crystal; space group; case; theory; remark; result; expt.
cubic BAs; F-43m; -; GFN1-xTB (tight binding); -; volume 13.1 Å³/atom; volume 13.63 Å³/atom (diffraction)
tetragonal ordered InP0.75As0.25; P-4m2, no. 115; -; PET-MAD-S 1.6 (machine-learned potential); -; energy of formation -0.37 eV/atom; -
PbZn2S2Se; I-4m2; -; GGA-PBEsol; doubtful; static permittivity 11.9; -
SrSn2Si2; P-3m1; -; PET-OMAD-S (machine-learned potential); -; "elastic constant C44 37.69 GPa; Poisson's ratio (Hill average) 0.254; longitudinal speed of sound in a polycrystal 4.038 km/s; transverse speed of sound in a polycrystal 2.318 km/s; elastic Debye temperature 260.1 K"; -
ScRu; Pm-3m; on the lattice of TiRu; r2SCAN meta-GGA; -; calculated band gap 0.00 eV; -
tetragonal ordered K2Te0.5Se0.5; P4/mmm, no. 123; -; GGA-PBEsol; -; volume 40.5 Å³/atom; -
tetragonal Ti2ZrC3; I4/mmm, no. 139; -; GGA-PBEsol; without LO-TO splitting; top optical phonon 669 cm-1; -
rhombohedral K4CdP2; R-3m, no. 166; -; DFT-LDA; -; volume 33.3 Å³/atom; -
delta-Al3Ni2; P-3m1; at 2 GPa; DFT-LDA; -; density of states within about 0.2 eV of the Fermi level 0.250 states/eV per atom; -
orthorhombic TaW3; Cmmm, no. 65; -; r2SCAN meta-GGA; -; energy of formation -0.06 eV/atom; -
cubic lithium iodide; Fm-3m, no. 225; -; DFT-LDA; -; "Poisson's ratio (Hill average) 0.229; longitudinal speed of sound in a polycrystal 3.276 km/s; transverse speed of sound in a polycrystal 1.942 km/s; elastic Debye temperature 220.6 K"; Poisson's ratio 0.262 (NaCl structure, polycrystal, 298 K, Voigt-Reuss-Hill average of single-crystal constants, from single-crystal elastic constants), longitudinal speed of sound 2.85 km/s (298 K), transverse speed of sound 1.609 km/s (NaCl structure, polycrystal, derived from elastic constants and density, VRH average), Debye temperature 200.5 K (calorimetric, low-temperature heat capacity)
tetragonal RhCuAl2; P4/mmm, no. 123; -; PET-OMat-S (machine-learned potential); -; "shear modulus (Hill average) 54.13 GPa; Young's modulus (Hill average) 144.6 GPa; elastic constant C11 177.8 GPa; elastic constant C12 128.1 GPa; elastic constant C13 133.2 GPa; elastic constant C33 176.5 GPa"; -
zinc-blende ZnS; F-43m; -3% biaxial strain in the (001) plane; GGA-PBEsol; doubtful; strain normal to the (001) plane 3.609 %; -
rock-salt ZrC; Fm-3m; -; GGA-PBEsol; -; "density of states within about 0.2 eV of the Fermi level 0.153 states/eV per atom; mean Fermi velocity 5.633 10⁵ m/s; Drude plasma energy (mean over directions) 3.164 eV; resistivity times mean free path, ρλ (mean over directions) 31.52 10⁻¹⁶ Ω m²"; -
monoclinic ordered Ba0.5Sr1.5NBr; Pm, no. 6; -; GGA-PBEsol; -; volume 25.0 Å³/atom; -
NaCl-type yttrium monoselenide; -; -; r2SCAN meta-GGA; -; "electron-phonon coupling constant λ 1.073; electrons' mean free path at 300 K 2.556 nm"; -